K4AuBr2Cl in P2/m, on the lattice of Rb4AuBr2Cl
functional: DFT-HSE06
calculated direct band gap: 3.772 eV

Ba6S5Te in C2/m, monoclinic, under +2.25% shear between [001] and [010]
functional: DFT-PBEsol
energy difference ΔE with respect to the unstrained lattice: 1.281 meV per atom
τ: 0.547 GPa

KAgZn3O4 in Cm, monoclinic, (010) in-plane biaxial strain of +0.8%
functional: DFT-HSE06
calculated direct band gap: 1.712 eV
energy difference ΔE with respect to the unstrained lattice: 0.862 meV per atom
mean in-plane stress σ∥ (positive = tensile): 1.248 GPa

ScHfRuFe in F-43m, cubic
functional: MACE-MPA-0 (machine-learned potential)
volume: 16.1 Å³/atom

InGa2AlO6 in P1, triclinic
functional: r2SCAN+D3(BJ)
volume: 10.3 Å³/atom

MgPb5SSe5 in P2/m
functional: DFT (LDA)
volume: 25.6 Å³/atom

Sn3GeS8 in P1, triclinic
functional: DFT-r2SCAN
average electron effective mass: 0.39 m₀

Zn2Ga2O5 in R3m, rhombohedral
functional: DFT-HSE06
calculated bandgap energy: 3.01 eV

NbRuPtPd in Pmmm
functional: DFT-PBEsol
bulk modulus B0: 273 GPa

Pb2MgSnTe4 in P4mm, tetragonal
functional: PET-OMat-S (machine-learned potential)
formation energy from the elements: -0.46 eV/atom

BaBi2O6 in P-31m, trigonal
functional: DFT-PBEsol
single-crystal elastic constant C44: 29.69 GPa
frequency of the highest optical mode at Γ in the computed cell: 553.7 cm^-1
VRH Poisson's ratio: 0.320
longitudinal sound speed in the polycrystalline material: 4.089 km s⁻¹
polycrystalline transverse sound velocity: 2.105 km s⁻¹
elastic-constant Debye temperature TD: 271.2 K

Sn3Si11 in R3m
functional: DFT-PBEsol
single-crystal elastic constant C44: 41.74 GPa
VRH Poisson's ratio: 0.256
HV (empirical estimate): 6.657 GPa
longitudinal sound speed in the polycrystalline material: 6.239 km s⁻¹
polycrystalline transverse sound velocity: 3.571 km s⁻¹
elastic-constant Debye temperature TD: 416.4 K

trimanganese silicide (Mn3Si) in Pm-3n, cubic
functional: DFT-r2SCAN
remark: doubtful: the run may have ended in a false, metastable or unconverged electronic or spin state
volume: 11.3 Å³/atom
experiment: Mn3Si (Fm-3m): volume 11.67 Å³/atom (diffraction)

Cd2HgZnS4 in P-4m2, tetragonal
functional: DFT-r2SCAN
calculated bandgap energy: 1.12 eV

Pb5SnS5Te in P3m1
functional: r2SCAN+rVV10
cell parameter a: 4.130 Å
lattice parameter c: 22.89 Å
theoretical density: 7.084 g/cm³
mean nearest-neighbour distance: 2.863 Å
smallest first-neighbour distance of sulfur: 2.832 Å
distance from S to its farthest first-shell neighbor: 3.248 Å

Sc3CuAl3Ge2 in P-62m, hexagonal
functional: DFT (LDA)
volume: 16.3 Å³/atom